Calculated properties

Within DFT-PBEsol, CaSnC4N4S4 [C2] is found to have a computed minimum vertical band gap of 2.352 eV.

HfPt2S3Se3 [P3m1] was studied in optB86b-vdW, where its ΔH_f equals -0.75 eV/atom.

orthorhombic Pd1 V5 [Cmmm, #65] was studied in MEAM (force field) (remark: doubtful: it relaxed to a cell whose proportions differ from the given one's by over 8%; without LO-TO splitting), where its top zone-centre optical mode equals 285 cm-1.

Within DFT (r2SCAN), BaZnGa3 [I4mm] is found to have a cell volume per atom of 22.1 Å³/atom.

Within PET-OMat-S (machine-learned potential), orthorhombic Ru1 Zr3 [Immm, #71] is found to have a lowest ω_opt(Γ) (< 0 if imaginary) of 111.9 cm-1.

orthorhombic Au2 Cs3 I1 [Immm, #71] (-3% uniaxial strain along [001]) was studied in r2SCAN+SOC, where its cell volume per atom equals 51.4 Å³/atom.

zinc blende MgTe (+2% uniaxial strain along [001]) was studied in HSE12, where its computed band gap equals 3.47 eV. Experiment gives unstrained MgTe (F-43m) a band gap of 3.67 eV (2 K).

MgTiGa2 [P4/mmm] (-0.8% uniaxial strain along [001]) was studied in hybrid DFT (HSE06), where its lowest ω_opt(Γ) (< 0 if imaginary) equals 150.2 cm-1.

Within hybrid DFT (HSE06), rhombohedral C1 N2 Ni1 [R-3m, #166] (-4.5% biaxial strain in the (0001) plane) is found to have a magnetization M of 0.00 μB per atom.

Within HISS, trigonal F6 Rb1 Rh1 Sr1 [P312, #149] is found to have a computed band gap of 5.85 eV.

monoclinic Ag2 Ca1 P1 [Cm, #8] was studied in PET-OMat-S (machine-learned potential), where its cell volume per atom equals 22.8 Å³/atom.

Within MACE-MPA-0 (machine-learned potential), tetragonal Al1 Co1 Pt2 [P4/mmm, #123] (remark: without LO-TO splitting) is found to have a top zone-centre optical mode of 259 cm-1.